Compound & Space group & Case & Functional & Bulk modulus [GPa] & lab value \\
\hline
Zn$_3$Cd$_5$Se$_8$ & Cm, monoclinic & - & MACE-MPA-0+D3(BJ) (machine-learned potential) & 51 & - \\
MoTiC$_2$ & P4/mmm, tetragonal & - & r²SCAN & 311 & - \\
Al$_2$AsSb & P3m1, trigonal & - & GGA-PBE & 56 & - \\
simple cubic germanium & - & - & GFN1-xTB (tight binding) & 100 & Ge (Fd-3m): bulk modulus = 77 GPa (experimental reference value) \\
Ta$_3$HfSi$_3$Ge & Pm, monoclinic & - & MACE-MPA-0 (machine-learned potential) & 178 & - \\
Al4P3As & Pm & - & GGA-PBEsol & 83 & - \\
Hf2Zr2CN3 & R-3m & - & PET-MAD-S 1.6 (machine-learned potential) & 214 & - \\
fcc copper & - & - & r²SCAN & 163 & bulk modulus = 131 GPa \\
SrPbTa2O6 & Fm-3m & - & SevenNet-l3i5 (machine-learned potential) & 181 & - \\
Pd$_3$PbSe$_4$ & Pmmm, orthorhombic & - & MACE-MPA-0 (machine-learned potential) & 58 & - \\
B3 aluminum antimonide & - & fixed GaSb cell & vdW-DF2 & 35 & unstrained AlSb (zincblende, F-43m): bulk modulus = 58 GPa \\
Cd$_5$MgSe$_3$Te$_3$ & P3m1, trigonal & - & PET-OMat-S (machine-learned potential) & 39 & - \\
hafnium germanate (HfGeO$_4$) & I-4m2, tetragonal & - & GGA-PBE & 172 & HfGeO4 (I41/a): bulk modulus = 242 GPa (high-pressure angle-dispersive powder X-ray diffraction) \\
Cd4HgSe5 & R3m & - & PET-OMat-S (machine-learned potential) & 44 & - \\
WMoO$_5$ & Amm2, orthorhombic & - & PET-OMat-S (machine-learned potential) & 175 & - \\
beryllium selenate (BeSeO$_4$) & I-4, tetragonal & - & LAK & 36 & - \\